MACE-MPA-0 (machine-learned potential) predicts that Sc4SiTe3 (space group #221) has an atomic volume of 24.3 Å³/atom. EAM (force field) predicts that Fe3CoPtNi7 (space group #47) has an atomic volume of 11.3 Å³/atom. DFT-PBEsol gives Ag3TeSe4 (space group #65) (+1% uniaxial strain along [001]) an atomic volume of 21.3 Å³/atom. Experimentally, unstrained TiPt3 (Pm-3m) has a volume of 14.80 Å³/atom (diffraction). MEAM (force field) predicts that L12 TiPt3 (space group Pm-3m) (-1% uniaxial strain along [110]) has an atomic volume of 15.3 Å³/atom. PET-OMAD-S (machine-learned potential) predicts that TiHf3S6Se2 (space group #166) has an atomic volume of 21.8 Å³/atom. DFT-PBEsol predicts that LaMnPtGe2 (space group #119) (-3% biaxial strain in the (001) plane) has an atomic volume of 18.1 Å³/atom. LAK predicts that PtPd2Ga (space group #123) has an atomic volume of 15.7 Å³/atom. B3LYP predicts that Cd2BO3F (space group #167) has an atomic volume of 21.1 Å³/atom. Measurements on CsCuBr3 (C2221) find a volume of 30.98 Å³/atom (diffraction). MACE-MPA-0 (machine-learned potential) gives cesium tribromocuprate(II) (CsCuBr3) (space group #194) an atomic volume of 32.9 Å³/atom. DFT-r2SCAN predicts that Pr2CoCrO6 (space group R-3) (remark: doubtful: the cell isn't fully relaxed) has an atomic volume of 11.4 Å³/atom. r²SCAN+rVV10 predicts that Pd6SbTe2 (space group #107) (+0.5% biaxial strain in the (001) plane) has an atomic volume of 18.9 Å³/atom. GFN1-xTB (tight binding) gives CSi7 (space group #115) an atomic volume of 18.8 Å³/atom. PET-OMAD-S (machine-learned potential) gives MgCd2Hg2Se5 (space group #119) (+1.6% biaxial strain in the (001) plane) an atomic volume of 28.2 Å³/atom. DFT-r2SCAN predicts that Na2CuAsO4 (space group P1) has an atomic volume of 13.5 Å³/atom. DFT-r2SCAN gives Sr2SnS3 (space group #15) an atomic volume of 27.0 Å³/atom. DFT-r2SCAN gives CaLa2TiO6 (space group #148) an atomic volume of 13.7 Å³/atom.